DFT results

compound	space group	system	method	remark	result	measured
cubic Pb2HfRuO6	Fm-3m, cubic	+2.25% uniaxial strain along [110]	PBE	-	density of states within about 0.2 eV of the Fermi level 0.294 states/eV per atom; spin polarisation near the Fermi level -96.98 %; largest spin moment on one atom 1.479 μB; energy relative to the unstrained cell 3.999 meV/atom; uniaxial stress, positive in tension 4.254 GPa	-
Ca2CuO3	Immm	-	AM05	-	density of states within about 0.2 eV of the Fermi level 0.116 states/eV per atom	-
monoclinic Ge5HfN8	Pm, monoclinic	-	PBE	doubtful	hole mass (harmonic mean over directions) 1.660 m_e	-
hexagonal La2HfN2S2	P-6m2, hexagonal	-	HSE06	-	computed smallest direct gap 0.924 eV	-
cubic ZrCo2	Fd-3m, cubic	+1% biaxial strain in the (001) plane	LDA	-	computed band gap 0.00 eV	-
cubic CeB6 (cerium hexaboride)	Pm-3m, cubic	+0.5% uniaxial strain along [111]	PBE	-	net moment 0.11 μB per atom	-
triclinic Na4VF7	P1, triclinic	-	PBE+U	-	largest spin moment on one atom 1.900 μB	-
tetragonal LuSi2NbO8	I-4m2, tetragonal	-3% biaxial strain in the (001) plane	PBEsol	-	mean in-plane stress, positive in tension -13.66 GPa	-
rhombohedral Mg3ZnSi2O8	R-3m, rhombohedral	+1.6% biaxial strain in the (0001) plane	PBE	-	strain normal to the (0001) plane -0.931 %	-
NbMoN2	P-3m1	on the lattice of VMoN2	PBE	-	computed band gap 0.00 eV	-
orthorhombic Fe2GaO4	Imma, orthorhombic	-	PBE	-	largest spin moment on one atom 3.301 μB	-
triclinic Sr2CrN3	P-1, triclinic	at 3 GPa	HSEsol	-	computed smallest direct gap 1.980 eV	-
trigonal HfZrMoN3	P-3m1, trigonal	-	PBEsol	-	energy of formation -1.42 eV per atom	-
tetragonal SmCo4C4	P42/nmc, tetragonal	-	PBE	-	volume 9.4 Å³ per atom	-
scheelite-type potassium pertechnetate	I41/a, tetragonal	at 9 GPa	r2SCAN	-	lowest optical phonon at the zone centre (negative if imaginary) 84.45 cm⁻¹	-
tetragonal K2ZrMoO6	P4/mmm, tetragonal	at 6 GPa	r2SCAN	-	density of states within about 0.2 eV of the Fermi level 0.107 states/eV per atom	-
ZrWC2	P-6m2	-	PET-OMat-S (machine-learned potential)	without LO-TO splitting	top optical phonon 728 cm⁻¹	-
NaLiSe2	P-6m2	-	LAK	doubtful: it includes the strain energy of another functional's geometry	energy relative to the P63/mmc order -14.40 meV/atom	-
cubic BaSrPb2O6	Fm-3m, cubic	-	LDA	-	volume 15.0 Å³ per atom	-
triclinic Ba2LaRuO6	P-1, triclinic	at 5 GPa	PBE	-	net moment 0.30 μB per atom	-
orthorhombic ordered Mg0.25Zn0.75O	Amm2, orthorhombic	-1.2% biaxial strain in the (010) plane	PBE0@PBE	-	computed band gap 3.88 eV	Mg0.25Zn0.75O (alloy, wurtzite, P63mc): band gap = 3.8 eV (film, 300 K, optical absorption)
InP	P63/mmc	-	RPBE	-	density of states within about 0.2 eV of the Fermi level 0.373 states/eV per atom; mean Fermi velocity 6.249 10⁵ m/s; energy relative to the zinc blende structure 346.6 meV/atom	-
trigonal Ni2Al	P-3m1, trigonal	+4.5% uniaxial strain along [11-20]	SevenNet-0 (machine-learned potential)	-	energy relative to the unstrained cell 6.556 meV/atom; uniaxial stress, positive in tension 4.957 GPa	-
WC-type vanadium mononitride	P-6m2, hexagonal	-	LAK	-	volume 8.7 Å³ per atom	VN (Fm-3m): volume = 8.77 Å³/atom (diffraction)